Simulation summary

Calculations on a neutral cadmium-site vacancy (V_Cd) (site 3 of 3) in monoclinic Cd3Pb4S7 in Cm (42-atom cell) with GGA-PBEsol yield a calculated widest DOS gap near the Fermi level EF of 0.875 eV and a calculated ε(lowest unoccupied) − ε(highest occupied) of 0.000 eV.

With revM06, we obtain for a calcium-for-vanadium substitution (Ca_V) in monoclinic VY2O5 in C2/c (1 in 4) (remark: doubtful) a calculated widest DOS gap near the Fermi level EF of 4.850 eV.

Calculations on a cadmium-for-zirconium substitution (Cd_Zr) in zircon-type ZrSiO4 (1 in 6) with BEEF-vdW (remark: doubtful: the moment doesn't fit the electron count, so bands are partly filled on this k-mesh) yield a calculated widest DOS gap near the Fermi level EF of 4.142 eV and a calculated ε(lowest unoccupied) − ε(highest occupied) of 0.000 eV. In experiments on undoped ZrSiO4 (body-centred tetragonal, I41/amd), the band gap is 6.5 eV (approximate).

Calculations on a neutral potassium-site vacancy (V_K) (5-fold site) in orthorhombic KAs in P212121 (32-atom cell) with HSE yield a calculated widest DOS gap near the Fermi level EF of 1.236 eV and a calculated ε(lowest unoccupied) − ε(highest occupied) of 0.000 eV.

With GGA-PBEsol, we obtain for Te substituting for Cu in SrCu2O2 in I41/amd (1 in 12) (remark: doubtful) a calculated widest DOS gap near the Fermi level EF of 1.027 eV. Measurements on undoped SrCu2O2 (I41/amd) find a band gap of 3.3 eV.

With HSE, we obtain for trigonal PtSnZr2S8 in P-3m1 a calculated widest DOS gap near the Fermi level EF of 1.271 eV and a calculated ε(lowest unoccupied) − ε(highest occupied) of 1.271 eV.

Calculations on a neutral bismuth-site vacancy (V_Bi) in a sheet of Bi2Sb2S3Te3 (20-atom cell) with HSE yield a calculated widest DOS gap near the Fermi level EF of 0.921 eV and a calculated ε(lowest unoccupied) − ε(highest occupied) of 0.000 eV.

With r²SCAN, we obtain for a neutral F interstitial in FrTl2F7 in Cmmm (30-atom cell) a calculated widest DOS gap near the Fermi level EF of 1.736 eV and a calculated ε(lowest unoccupied) − ε(highest occupied) of 0.860 eV.

With HSE, we obtain for orthorhombic ZrCdTlF7 in Cmcm a calculated widest DOS gap near the Fermi level EF of 6.456 eV and a calculated ε(lowest unoccupied) − ε(highest occupied) of 6.456 eV.

Calculations on an iodine-for-chlorine substitution (I_Cl) (site 2 of 3) in triclinic TiN3Cl3 in P-1 (1 in 12) with r2SCAN+rVV10 yield a calculated widest DOS gap near the Fermi level EF of 1.975 eV and a calculated ε(lowest unoccupied) − ε(highest occupied) of 1.975 eV.

Calculations on a selenium-for-indium substitution (Se_In) in chalcopyrite InCuS2 (1 in 8) with r2SCAN+rVV10 yield a calculated widest DOS gap near the Fermi level EF of 0.307 eV and a calculated ε(lowest unoccupied) − ε(highest occupied) of 0.000 eV. In experiments on undoped InCuS2 (chalcopyrite, I-42d), the band gap is 1.5 eV (298 K).

Calculations on a neutral sulfur antisite on the selenium site (S_Se) (site 3 of 5) in triclinic SnPb5SSe5 in P1 (36-atom cell) with TM yield a calculated widest DOS gap near the Fermi level EF of 0.330 eV and a calculated ε(lowest unoccupied) − ε(highest occupied) of 0.330 eV.

Calculations on half-Heusler RhHfAs with r²SCAN yield a calculated widest DOS gap near the Fermi level EF of 0.699 eV and a calculated ε(lowest unoccupied) − ε(highest occupied) of 0.699 eV.

Calculations on a neutral cadmium-site vacancy (V_Cd) (site 6 of 7) in rhombohedral ZnCd7S7Te in R3m (48-atom cell) with PBEsol+D3 yield a calculated widest DOS gap near the Fermi level EF of 0.549 eV and a calculated ε(lowest unoccupied) − ε(highest occupied) of 0.000 eV.

Calculations on a manganese-for-magnesium substitution (Mn_Mg) in cubic Mg3N2 (1 in 24) with HSEsol yield a calculated widest DOS gap near the Fermi level EF of 2.011 eV, a calculated ε(lowest unoccupied) − ε(highest occupied) of 2.011 eV, a total spin magnetic moment of the cell of 5 μ_B and a maximum site-projected spin moment of 4.328 μ_B. Experimentally, undoped Mg3N2 (Ia-3) has a band gap of 2.8 eV.

With HSE, we obtain for monoclinic HgCd2Te3 in Cm a calculated widest DOS gap near the Fermi level EF of 1.021 eV and a calculated ε(lowest unoccupied) − ε(highest occupied) of 1.021 eV.

Calculations on a neutral titanium-site vacancy (V_Ti) in orthorhombic TiClI2 in Cmcm (32-atom cell) with HSE06+D3(BJ) yield a calculated widest DOS gap near the Fermi level EF of 1.472 eV, a calculated ε(lowest unoccupied) − ε(highest occupied) of 1.472 eV, a total spin magnetic moment of the cell of 4 μ_B and a maximum site-projected spin moment of 0.920 μ_B.

With DFT-LDA, we obtain for rhombohedral Ag6SrF8 in R-3 a calculated widest DOS gap near the Fermi level EF of 0.664 eV and a calculated ε(lowest unoccupied) − ε(highest occupied) of 0.664 eV.

Calculations on trirutile Ta2ZnO6 with DD-r2SCANH yield a calculated widest DOS gap near the Fermi level EF of 5.058 eV and a calculated ε(lowest unoccupied) − ε(highest occupied) of 5.058 eV. Experimentally, Ta2ZnO6 (Pbcn) has a band gap of 4.36 eV.

Calculations on a neutral In vacancy in K3InBr4 in I4/mmm (32-atom cell) with DD-PBE0 (remark: doubtful) yield a calculated widest DOS gap near the Fermi level EF of 1.915 eV.

With r²SCAN, we obtain for a vanadium-for-mercury substitution in cinnabar (HgS) (1 in 12) a calculated widest DOS gap near the Fermi level EF of 0.571 eV and a calculated ε(lowest unoccupied) − ε(highest occupied) of 0.553 eV. Experimentally, undoped HgS (α (cinnabar, hexagonal), P3121) has a band gap of 2.0 eV.

Calculations on a neutral nitrogen-site vacancy (V_N) (next to 2 Al and 2 Sc) in tetragonal ordered Sc0.625Al0.375N in P-4 (32-atom cell) with B3PW91 yield a calculated widest DOS gap near the Fermi level EF of 1.156 eV, a calculated ε(lowest unoccupied) − ε(highest occupied) of 1.014 eV, a total spin magnetic moment of the cell of 1 μ_B and a maximum site-projected spin moment of 0.131 μ_B.

With HSE, we obtain for Ba substituting for Cs (site 2 of 2) in Cs2Sn2O3 in R-3m (12.5% Ba) a calculated widest DOS gap near the Fermi level EF of 1.445 eV and a calculated ε(lowest unoccupied) − ε(highest occupied) of 0.000 eV.

Calculations on a beryllium-for-magnesium substitution (Be_Mg) in orthorhombic Pt3MgO6 in Cmmm (1 in 4) with r²SCAN yield a calculated widest DOS gap near the Fermi level EF of 0.510 eV and a calculated ε(lowest unoccupied) − ε(highest occupied) of 0.510 eV.

With TPSSh, we obtain for N substituting for O (site 5 of 5) in SrBiAsO5 in P-1 (1 in 30) a calculated widest DOS gap near the Fermi level EF of 2.503 eV, a calculated ε(lowest unoccupied) − ε(highest occupied) of 1.636 eV, a total spin magnetic moment of the cell of 1 μ_B and a maximum site-projected spin moment of 0.475 μ_B.

With HSE, we obtain for Zn4S3Te in Cm a calculated widest DOS gap near the Fermi level EF of 1.868 eV and a calculated ε(lowest unoccupied) − ε(highest occupied) of 1.868 eV.

With r2SCAN+rVV10, we obtain for PbCdOCl2 in P21/c a calculated widest DOS gap near the Fermi level EF of 3.796 eV and a calculated ε(lowest unoccupied) − ε(highest occupied) of 3.796 eV.

Calculations on a vanadium-for-tantalum substitution in cubic TaAu3Se4 in P-43m (1 in 4) with N12-SX yield a calculated widest DOS gap near the Fermi level EF of 1.151 eV and a calculated ε(lowest unoccupied) − ε(highest occupied) of 1.151 eV.

With PBE0, we obtain for a cobalt-for-copper substitution (Co_Cu) in cubic CuMoWNb in F-43m (1 in 8) (remark: doubtful) a calculated widest DOS gap near the Fermi level EF of 0.615 eV and a calculated ε(lowest unoccupied) − ε(highest occupied) of 0.615 eV.

With HSE, we obtain for a lead-for-bismuth substitution (Pb_Bi) in rhombohedral Al2BiLaO6 in R3 (1 in 4) a calculated widest DOS gap near the Fermi level EF of 3.126 eV, a calculated ε(lowest unoccupied) − ε(highest occupied) of 0.920 eV, a total spin magnetic moment of the cell of 1 μ_B and a maximum site-projected spin moment of 0.204 μ_B.

With TASK, we obtain for a neutral interstitial hydrogen atom (H_i) in tetragonal GaBP2 in P-4m2 (32-atom cell) a calculated widest DOS gap near the Fermi level EF of 0.423 eV and a calculated ε(lowest unoccupied) − ε(highest occupied) of 0.423 eV.

Calculations on a carbon-for-oxygen substitution (C_O) (site 2 of 3) in thortveitite-type In2Ge2O7 (4.76% C) with BEEF-vdW (remark: doubtful) yield a calculated widest DOS gap near the Fermi level EF of 0.869 eV. When undoped In2Ge2O7 (C2/m) is measured, the band gap is 4.43 eV.